crystal, symmetry, system, functional, remark, calculated energy band gap [eV], observed
ordered CoSi0.75Ge1.25, P-43m, -, HSE06, -, 0.0, -
Ti2RuSi2, P4/mbm, -, LDA, -, 0.0, -
AlGa2P2Sb, Cm, -, DD-r²SCANH, -, 1.5, -
Ga5P4Sb, I-4m2, on the lattice of In5P4Sb, PBEsol, -, 0.0, -
Ga2IClBr4, P1, -, r²SCANh+SOC, -, 2.9, -
Ta3Pd2, I4/mmm, -, HSE06, -, 0.0, -
Ta2NbC2Si, I4mm, -, HISS, -, 0.0, -
lead(IV) sulfide (PbS2), R-3m, constrained to the SnS2 lattice, HISS, -, 0.8, -
ordered Cd0.5Hg0.5Se, P3m1, periodic 2/2 multilayer, SCAN0, -, 1.2, -
Zr3TiP2Te4, Pm, -, sX-LDA, -, 0.0, -
hafnium diselenide (HfSe2), R-3m, under 0.5 GPa, revPBE0, -, 1.7, "HfSe2 (phase not stated) at ambient pressure: band gap = 1.13 eV (indirect, bulk)"
Rb2AsOF5, I4mm, -0.5% biaxial strain in the (110) plane, PBEsol, -, 3.4, -
B2PAs, P-4m2, +0.75% (100) biaxial strain, GFN1-xTB (tight binding), -, 1.6, -
ZrTi2TaN4, R3m, -, HSE06, -, 0.0, -
Pb4SSe2Te, P4/mmm, +0.5% (001) biaxial strain, PBEsol, -, 0.0, -
tetradymite-type Bi2Se2Te, -, sheared by +3.6% between the [1-100] and [11-20] axes, optB86b-vdW, -, 0.5, "unstrained Bi2Se2Te (alloy, R-3m): band gap = 0.25 eV (ARPES at 10-80 K)"
β-calcium nitride, -, -, GLLB-SC, -, 2.6, "Ca3N2 (α, anti-bixbyite, Ia-3): band gap = 1.55 eV"
Co3Ga2Ge, Cmmm, sheared by +3.6% between the [100] and [001] axes, PBEsol, -, 0.0, -
Sc3In3Al2N8, P2/m, -1% uniaxial strain along [010], SG4, -, 1.9, -
silicon (Si), P21/m, under 6 GPa, PBEsol, doubtful: the gap is so narrow that the bands may be crossed or inverted, 0.1, Si (diamond-type) at ambient pressure: band gap = 1.1 eV (indirect)
ordered Ge0.5Si5.5C, R3m, uniaxial [0001] strain of -2.4%, HSE06, -, 0.0, -
YRu2P2, I4/mmm, sheared by +2.25% between the [100] and [001] axes, r²SCAN+SOC, -, 0.0, -
InGaAl2P4, P-4m2, -, r²SCANh, -, 2.3, -
Sr2CdSb2, Cmc21, -, PBEsol, -, 0.6, -
TaNb3AsBi3, Pmm2, "+2.4% uniaxial strain along [010], other dimensions held", HSE06, -, 0.0, -
CdBe2S2Se, C222, -, r2SCAN, -, 1.8, -
Sb4Se3, Pnma, under 1.5 GPa, HSE06+D3(BJ), -, 1.4, -
Cd2Al, P-62m, constrained to the Ag2Al lattice, r2SCAN, -, 0.0, -
Nb2VWAl2, C2/m, -, rev-vdW-DF2, -, 0.0, -
ScZnSn, Cmcm, -, rev-vdW-DF2, -, 0.0, -
ZnGa2GeN4, Pm, -, HSE06, -, 2.3, "ZnGa2GeN4 (alloy, P63mc): band gap = 3.02 eV"
Ta3Ru4Cu, Pmmm, uniaxial [001] strain of +3%, HISS+SOC, -, 0.0, -